Computed values

tetragonal TaRu2Ag in #119 / hybrid DFT (HSE06) / V/N 15.0 Å^3/atom
orthorhombic V2Cu3Pd3 in #21 / hybrid DFT (HSE06) (remark: not the ground state) / theoretical bandgap energy 0.00 eV
tetragonal ordered K1.5Na0.5Se in #115 / SevenNet-0 (machine-learned potential) / bulk modulus B 18 GPa
CsCuCdSe2 in Cmme / DFT (PBEsol) / V/N 28.5 Å^3/atom
Au2CdHfSe2Te2 in Fmm2 / DFT (r2SCAN) / formation energy -0.45 eV per atom
hexagonal LiSrP in #187 / DFT (PBEsol) / minimum optical phonon frequency ω_min at the Γ point (imaginary modes negative) 126.8 cm-1
monoclinic OsRuSb4 in #10 / evGW@r2SCAN / theoretical bandgap energy 0.74 eV
tetragonal CaRhAl5 in #123 / hybrid DFT (HSE06) / minimum optical phonon frequency ω_min at the Γ point (imaginary modes negative) 145.8 cm-1
zinc-blende CdTe in F-43m, +1% biaxial strain in the (110) plane / vdW-DF-cx / theoretical smallest direct gap 0.478 eV; vs expt.: unstrained CdTe (F-43m): band gap = 1.45 eV (bulk)
fluorite TiO2 in Fm-3m / PET-OMat-S (machine-learned potential) / V/N 9.4 Å^3/atom; vs expt.: TiO2 (P42/mnm): volume = 10.41 Å³/atom (diffraction)
tetragonal ordered Sn0.2Si0.8C in #119 / PET-OMAD-S (machine-learned potential) / bulk modulus B 196 GPa
monoclinic SrN3Br in #11 / DFT (PBEsol) / formation energy -0.88 eV per atom
SnS2 in Fd-3m, +3.6% shear strain between [001] and [110] / DFT (PBEsol) / minimum optical phonon frequency ω_min at the Γ point (imaginary modes negative) 55.33 cm-1
SrCu in R-3m, -2% uniaxial strain along [0001] / hybrid DFT (HSE06) (remark: without LO-TO splitting) / highest optical phonon frequency at Γ 159 cm-1
tetragonal YScCu2O2Te2 in #99, using the YScCu2O2Se2 cell parameters / TASK / theoretical smallest direct gap 2.077 eV
tetragonal TiNbMoZn in #99, uniaxial strain ε = -1% along [001] / DFT (PBEsol) / density of states within about 0.2 eV of the Fermi energy 0.823 states/eV per atom / average Fermi velocity 2.924 10⁵ m/s / strain energy 0.710 meV per atom / uniaxial stress σ (positive in tension) -1.708 GPa